crystal  space group  method  bulk modulus B0 [GPa]  observed
tetragonal yttrium indium nitride Y₂InN₃  I4/mmm, no. 139  PET-OMat-S (machine-learned potential)  147  -
rhombohedral C1 Nb1 O1 V1  R3m, no. 160  PET-OMAD-S (machine-learned potential)  224  -
trigonal lanthanum titanium aluminum oxide LaTiAl₂O₆  P3̄m1, no. 164  SevenNet-0 (machine-learned potential)  158  -
orthorhombic zirconium tantalum silicide ZrTaSi₂  Pmmm, no. 47  PET-OMAD-S (machine-learned potential)  154  -
K  Im-3m  optB88-vdW  5  bulk modulus = 3.2 GPa (300 K)
rhombohedral ordered Ta₀.₅Nb₀.₅P  R3̄m, no. 166  MACE-MPA-0 (machine-learned potential)  172  -
orthorhombic Ru-Pt-Ni compound RuPtNi₆  Pmm2, no. 25  PET-OMat-S (machine-learned potential)  198  -
trigonal barium lithium sulfide BaLi₂S₂  P3̄m1, no. 164  PET-OMAD-S+D3(BJ) (machine-learned potential)  44  -
B1 YN  -  optB86b-vdW  168  -
WZ InP  -  PW91  59  InP (F-43m): bulk modulus = 71 GPa (from measured elastic constants)
trigonal lead germanide PbGe₂  P3̄m1, no. 164  DFT (LDA)  53  -
tetragonal Pt-Cu-Al compound Pt₂CuAl  I4̄m2, no. 119  DFT-PBEsol  214  -